First-principles data

According to DFT (PBEsol), L10 FePd (space group #123) (ferromagnetic) has a total magnetic moment per atom of 1.62 μB per atom. Experiment gives Fe0.5Pd0.5 (alloy, Fm-3m) a saturation moment per atom of 1.586 μB.
At the DFT (PBEsol) level, tetragonal Ba$_2$ZrSnO$_6$ (space group #123) shows a lattice parameter a of 5.854 Å, a cell length c of 4.170 Å, a crystallographic density D$_x$ of 6.746 g/cm3, a mean nearest-neighbour distance of 2.241 Å, a minimum first-shell coordination distance d$_{min}$ of Zr of 2.078 Å and a longest Zr bond length in the first coordination shell of 2.085 Å.
According to GFN1-xTB (tight binding), Ga4P2AsSb (space group Cm) has a volume per atom of 24.3 Å3/atom.
At the r2SCAN meta-GGA level, hexagonal TiV$_4$C$_3$ (space group #194) (at p = 5 GPa) shows a volume per atom of 10.5 Å3/atom.
According to DFT (PBE), tetragonal HfTa$_2$Nb$_2$N$_5$ (space group #107) has a density of electronic states g(E) within roughly 0.2 eV on either side of the Fermi level of 0.360 states/eV per atom.
According to PET-MAD-S 1.6 (machine-learned potential), rhombohedral Zn$_5$S$_4$Te (space group #160) (remark: without LO-TO splitting) has a highest Γ-point phonon frequency of 336 1/cm.
According to DFT (PBEsol), tetragonal NiAg$_2$Cu$_4$ (space group #107) (at p = 16 GPa) has a dilatation ΔV/V of -8.085 %.
According to vdW-DF-cx, Zr2TiMoSe8 (space group P2/m) (-1.5% uniaxial strain along [010]) has a calculated band gap of 0.00 eV.
At the PBE+D3 level, perovskite KZnF3 (space group Pm-3m) (+2% uniaxial strain along [001]) shows a calculated band gap of 3.62 eV.
According to DFT (PBEsol), cubic WFe$_2$Al (space group #225) (remark: not the ground state) has a volume per atom of 12.2 Å3/atom.
According to PET-MAD-S 1.6 (machine-learned potential), CdPb3STe3 (space group Pmm2) (remark: without LO-TO splitting) has a highest Γ-point phonon frequency of 207 1/cm.
At the PBEsol0 level, Cd4S3Se (space group Pmm2) (-0.8% biaxial strain in the (001) plane) shows a calculated band gap of 2.17 eV.
At the DFT (PBE) level, a 2D slab of ZrS$_2$ (using the ZrSe$_2$ cell parameters) shows a calculated band gap of 1.52 eV.
At the DFT (PBE) level, InGa2AlO6 (space group Cm) shows a calculated direct band gap of 2.227 eV.
At the DFT (PBE) level, Au4VO4 (space group I-42m) (+3% uniaxial strain along [001], other dimensions held) shows a density of electronic states g(E) within roughly 0.2 eV on either side of the Fermi level of 0.352 states/eV per atom.
According to PET-OMAD-S (machine-learned potential), Pd (space group Im-3m) has a structural energy difference ΔE relative to the fcc phase of 57.85 meV atom⁻¹.
At the HSE06@PBE level, triclinic CsSrBr$_3$ (space group #1) (at p = 1 GPa) shows a calculated direct band gap of 5.593 eV.
According to DFT-LDA, orthorhombic TiTaWMo (space group #35) (under biaxial strain of -1.6% in the (010) plane) has a volume per atom of 15.5 Å3/atom.
At the DFT (PBEsol) level, orthorhombic KTlAl$_2$F$_8$ (space group #65) (under biaxial strain of +1% in the (001) plane) shows a CBM effective mass of 0.76 mₑ.
At the PET-OMAD-S (machine-learned potential) level, orthorhombic Sc$_2$In$_3$Al$_3$N$_8$ (space group #35) (+1.5% shear deformation between [100] and [001]) shows a total energy per atom referenced to zero strain of 0.731 meV atom⁻¹ and a stress in shear of 1.186 GPa.
At the CHGNet 0.3.0+D3(BJ) (machine-learned potential) level, tetragonal SrZrO$_3$ (space group #140) (under biaxial strain of -1.2% in the (001) plane) shows a volume per atom of 13.8 Å3/atom. When unstrained SrZrO3 (Pnma) is measured, the volume is 13.79 Å³/atom (diffraction).
At the DFT (PBEsol) level, monoclinic Ga$_5$As$_3$Sb$_2$ (space group #8) (under biaxial strain of -1.2% in the (001) plane) shows a longest Sb bond length in the first coordination shell of 2.629 Å and a (001) out-of-plane strain of 0.872 %.
According to DFT (PBE), orthorhombic CePtSi$_2$ (space group #63) (under biaxial strain of -1% in the (100) plane) has a lattice parameter a of 4.312 Å, a unit-cell edge length b of 16.56 Å, a cell length c of 4.203 Å, a crystallographic density D$_x$ of 8.662 g/cm3, a mean nearest-neighbour distance of 2.587 Å and a minimum first-shell coordination distance d$_{min}$ of Si of 2.394 Å. In the lab, CePtSi2 (Cmcm) shows a = 4.288, b = 16.718, c = 4.238 Å (diffraction, on the paper's own axes).
According to WC, monoclinic HfZrTi$_2$O$_8$ (space group #6) (uniaxial strain ∥ [010]: +3%) (remark: doubtful) has a directionally averaged hole effective mass (harmonic mean) of 1.971 mₑ.
According to DFT (PBEsol), monoclinic Ga$_5$AlAs$_6$ (space group #8) (uniaxial strain ∥ [001]: +1.6%) has a directionally averaged hole effective mass (harmonic mean) of 0.077 mₑ, a total energy per atom referenced to zero strain of 1.910 meV atom⁻¹ and a uniaxial tensile stress (negative in compression) of 1.712 GPa.
According to r2SCAN meta-GGA, triclinic NaLiLa$_2$Ti$_4$O$_{12}$ (space group #1) has a calculated band gap of 2.73 eV.
According to rVV10, monoclinic WMo$_3$O$_{12}$ (space group #6) (under biaxial strain of +1% in the (001) plane) has a volume per atom of 13.0 Å3/atom.
According to DFT (PBEsol), orthorhombic YNbCoAu (space group #38) (uniaxial strain ∥ [001]: +0.75%) has a density of electronic states g(E) within roughly 0.2 eV on either side of the Fermi level of 0.517 states/eV per atom, a ⟨v$_F$⟩ of 3.460 10⁵ m/s, a total energy per atom referenced to zero strain of 0.105 meV atom⁻¹ and a uniaxial tensile stress (negative in compression) of 0.323 GPa.
At the DFT (PBE) level, trigonal Y$_3$C$_2$I (space group #164) shows a volume per atom of 21.0 Å3/atom.
According to PET-OMAD-S (machine-learned potential), GaAlAsSb (space group P3m1) (remark: without LO-TO splitting) has a highest Γ-point phonon frequency of 343 1/cm.
At the r2SCAN meta-GGA level, In2AlGaS6 (space group P1) shows a volume per atom of 24.5 Å3/atom.
According to DFT (PBE), 2H-Ag (-3% biaxial strain parallel to (0001), zero out-of-plane strain) has a ⟨v$_F$⟩ of 13.16 10⁵ m/s and a mean in-plane stress σ$_∥$ (positive = tensile) of -7.837 GPa.